ordered Sc0.5In0.5N (R-3m) by DFT (PBE) => elastic Debye temperature 570.3 K
AgCu2Al intermetallic (P-3m1) by DFT (r2SCAN) => elastic Debye temperature 328.6 K
In2PN (R3m) by DFT (PBEsol) => elastic Debye temperature 288.8 K
ordered Ta0.5Nb0.5 (Pm-3m) by DFT (PBEsol) => elastic Debye temperature 258.0 K; vs measured: Ta0.5Nb0.5 (alloy, Im-3m): Debye temperature 239 K (calorimetric, T³ term of normal-state heat capacity)